Cu2HgSe3SnTe (Cm) | r2SCAN+D3(BJ)-ATM | V/N: 26 Å3/atom
BaCuGaZn (R3m) | DFT-HSE06 (remark: without LO-TO splitting) | highest-frequency Γ mode without LO–TO splitting: 194 cm⁻¹
CSiSn6 (P3m1), under biaxial strain of +1.5% in the (0001) plane | GFN1-xTB (tight binding) (remark: without LO-TO splitting) | highest-frequency Γ mode without LO–TO splitting: 535 cm⁻¹
Zn2CuAl3 (P-3m1) | DFT-HSE06 | theoretical band-gap energy: 0.0 eV
MgRuSc2 (P4/mmm), lattice parameters set to MgSc2Zr values | SCAN | theoretical band-gap energy: 0.0 eV
Au2KRbSSe (Amm2) | r2SCAN+D3(BJ)-ATM (remark: doubtful: it includes the strain energy of another functional's geometry) | excess enthalpy over a mechanical mixture of Amm2 RbKAu2S2 and Amm2 RbKAu2Se2: 5.738 meV/atom
CaK2S4Sn2 (C2/m), under biaxial strain of +2.4% in the (100) plane | DFT-PBEsol | lowest ω_opt(Γ) (< 0 if imaginary): 28.23 cm⁻¹
C7Si4Ti3 (R3m), under biaxial strain of -1% in the (10-10) plane | DFT-r2SCAN | E_strain: 3.181 meV/atom | average in-plane stress (tensile positive): -4.497 GPa
In2LuAlSe2S4 (P1) | DFT-PBEsol | directionally averaged hole effective mass (harmonic mean): 0.844 m0 | Voigt–Reuss–Hill shear modulus: 29.97 GPa | modulus of elasticity (Hill average): 79.57 GPa | Γ-point frequency of the computational cell's topmost phonon branch: 334.9 cm⁻¹ | excess enthalpy over a mechanical mixture of R3 In2LuAlS6 and R3 In2LuAlSe6: 7.849 meV/atom | VRH Poisson's ratio: 0.328
L12 Pd3Sn (Pm-3m) | DFT-HSE06 | lowest ω_opt(Γ) (< 0 if imaginary): 102.2 cm⁻¹
HgO8W2Zn3 (P1), -2.4% uniaxial strain parallel to [001] | LC-ωPBE | theoretical minimum direct energy gap: 6.302 eV
Y3TiO (Pm-3m) | SevenNet-l3i5 (machine-learned potential) | bulk modulus B0: 101 GPa
BaCaZnSn (F-43m) | DFT-PBEsol | V/N: 30 Å3/atom
CdMgSTe (Pmm2) | DFT-PBEsol (remark: without LO-TO splitting) | highest-frequency Γ mode without LO–TO splitting: 320 cm⁻¹
Mg2NiPd (Fm-3m) | DFT-HSE06 | theoretical band-gap energy: 0.0 eV
Si4TaZr3 (Pm) | MACE-MPA-0 (machine-learned potential) (remark: without LO-TO splitting) | highest-frequency Γ mode without LO–TO splitting: 379 cm⁻¹
B2InP3 (P3m1) | DFT-HSE06 | lowest ω_opt(Γ) (< 0 if imaginary): 45.33 cm⁻¹
Sr4MgO5 (I4/mmm) | DFT-HSE06 | theoretical band-gap energy: 4.6 eV
AgC2S2O6F6 (silver(II) triflate) (P-1) | r2SCAN+D3(BJ) | V/N: 14 Å3/atom; vs experimental value: volume = 13.86 Å³/atom (293 K, diffraction)
Al3InN2P2 (Cm), lattice parameters set to InAl3N2As2 values | HSEsol (remark: doubtful) | theoretical band-gap energy: 0.3 eV
rock-salt yttrium antimonide (Fm-3m) | DFT-r2SCAN | bulk modulus B0: 64 GPa; vs experimental value: bulk modulus = 66 GPa (NaCl type)
Ba2MgRh (R3m) | MACE-MPA-0 (machine-learned potential) (remark: without LO-TO splitting) | highest-frequency Γ mode without LO–TO splitting: 261 cm⁻¹
PdPtSn2S8 (P-1) | PET-MAD-S 1.6+D3(BJ) (machine-learned potential) | V/N: 21 Å3/atom
calcium metagermanate perovskite (Pnma), under biaxial strain of -1.5% in the (100) plane | DFT-PBEsol | theoretical band-gap energy: 2.5 eV
B2BaSe5Sr (P1) | DFT-r2SCAN | directionally averaged hole effective mass (harmonic mean): 0.863 m0
In2S3 (indium sulphide) (C2/m), lattice parameters set to Sn2S3 values | optB86b-vdW | theoretical minimum direct energy gap: 0.946 eV; vs experimental value: unstrained In2S3 (β, I41/amd): smallest direct gap = 2.03 eV (300 K, optical)
PdV2 (P4/nmm) | DFT-r2SCAN | V/N: 14 Å3/atom
CaO9Sr3Ta2 (P-3m1) | DD-r2SCANH | theoretical band-gap energy: 6.0 eV
Ga6N5P (P31m) | r2SCAN+rVV10 | directionally averaged hole effective mass (harmonic mean): 0.440 m0
AuF3 (gold trifluoride) (P6322) | DFT-HSE06 | V/N: 15 Å3/atom
GeIr (P213) | WC | theoretical band-gap energy: 0.0 eV; vs experimental value: GeIr (phase not stated): band gap = 0 eV (a metal, no gap)
ZnAl2Se3S (Cm) | r2SCAN+D3(BJ) | mean clamped-ion dielectric constant: 5.461 | isotropically averaged refractive index n(λ → ∞): 2.337